Simulation summary

Ba$_{2}$GaNbO$_{6}$ in P6$_{3}$/mmc, No. 194
functional: r2SCANh
calculated minimum direct band gap: 3.26 eV
ρ: 6.61 g/cm^3
energy relative to competing phases: 20 meV per atom

Cs$_{2}$CaVF$_{6}$ in Fm-3m, No. 225
functional: r2SCAN+U
calculated minimum direct band gap: 3.58 eV

LiAg$_{3}$I$_{4}$ in P-43m, No. 215
functional: HSE06
calculated minimum direct band gap: 3.09 eV

Na2Al2O(BO3)2 in P312
functional: HSE06
calculated minimum direct band gap: 6.22 eV

BeMnO2 in I-42d
functional: PBE+U
calculated minimum direct band gap: 3.09 eV

PbS2O7 in C2/c
functional: PBE
calculated minimum direct band gap: 4.36 eV

YF$_{3}$ in Pm-3m, No. 221
functional: r2SCAN+rVV10
calculated minimum direct band gap: 8.26 eV

As2O2S in Pmn21
functional: HSE06
calculated minimum direct band gap: 4.03 eV

Na$_{2}$Cu$_{2}$TiSe$_{4}$ in Cm, No. 8
functional: PBE
calculated minimum direct band gap: 1.59 eV

FeGe$_{3}$O$_{8}$ in P2/m, No. 10
functional: r2SCAN+U
calculated minimum direct band gap: 0.75 eV

KFeF$_{4}$ in Pmm2, No. 25
functional: HSE06
calculated minimum direct band gap: 3.13 eV
ρ: 3.01 g/cm^3

pyrochlore Lu2V2O7 in Fd-3m
functional: r2SCAN+U
calculated minimum direct band gap: 0.87 eV

WO3 in R3c
functional: HSE06
calculated minimum direct band gap: 3.64 eV
experiment: WO3 (P21/c): smallest direct gap = 3.5 eV (direct optical gap, photoelectrochemical)

α-B in R-3m
functional: HSE06
calculated minimum direct band gap: 2.50 eV
experiment: B (amorphous): smallest direct gap = 2.08 eV (298 K, onset of direct absorption, tentative assignment, 0.37 um film, optical absorption)

Fe$_{2}$O$_{3}$ in C2/c, No. 15
functional: r2SCAN+U+rVV10
calculated minimum direct band gap: 2.47 eV
experiment: Fe2O3 (corundum, R-3c): smallest direct gap = 2.58 eV (photoelectrochemical spectral response)

CsNaO in P4/nmm, No. 129
functional: HSE06
calculated minimum direct band gap: 3.09 eV

CsRbNa$_{4}$O$_{3}$ in I4mm, No. 107
functional: HSE06
calculated minimum direct band gap: 3.38 eV

PdICl in P2$_{1}$/c, No. 14
functional: HSE06
calculated minimum direct band gap: 1.95 eV

KMgP$_{3}$O$_{9}$ in R3, No. 146
functional: HSE06
calculated minimum direct band gap: 7.55 eV

TiFeOsSi in F-43m, No. 216
functional: HSE06
calculated minimum direct band gap: 2.10 eV

CuZnBS$_{3}$ in C222$_{1}$, No. 20
functional: HSE06
calculated minimum direct band gap: 3.40 eV

hexagonal ZnIn$_{2}$S$_{4}$ in P3m1, No. 156
functional: HSE06
calculated minimum direct band gap: 1.07 eV
experiment: ZnIn2S4 (hexagonal, P63mc): band gap = 2.4 eV (powder, UV-vis diffuse reflectance)

BaSr$_{5}$O$_{6}$ in Cmmm, No. 65
functional: HSE06
calculated minimum direct band gap: 4.03 eV

LiAg$_{2}$VO$_{4}$ in Pc, No. 7
functional: HSE06
calculated minimum direct band gap: 3.24 eV

Ga$_{2}$SeS$_{2}$ in Cc, No. 9
functional: HSEsol
calculated minimum direct band gap: 2.73 eV
ρ: 4.20 g/cm^3
energy relative to competing phases: 8 meV per atom

Na5InO4 in Pmmn
functional: HSE06
calculated minimum direct band gap: 3.31 eV

Ba$_{4}$LaSbTe$_{4}$ in R3m, No. 160
functional: HSE06
calculated minimum direct band gap: 1.72 eV

NaAlSe$_{2}$ in I4/mcm, No. 140
functional: HSEsol
calculated minimum direct band gap: 3.58 eV
ρ: 3.87 g/cm^3

Y$_{2}$O$_{3}$ in Pbcn, No. 60
functional: HSE06
calculated minimum direct band gap: 5.96 eV
experiment: Y2O3 (cubic, Ia-3): band gap = 5.6 eV

NaVWO$_{6}$ in P312, No. 149
functional: r²SCAN
calculated minimum direct band gap: 2.30 eV

MnH(NH2) in Pma2
functional: r2SCAN+rVV10
calculated minimum direct band gap: 1.78 eV

Ba$_{2}$InSbSe$_{5}$ in Cmc2$_{1}$, No. 36
functional: HSE06
calculated minimum direct band gap: 2.03 eV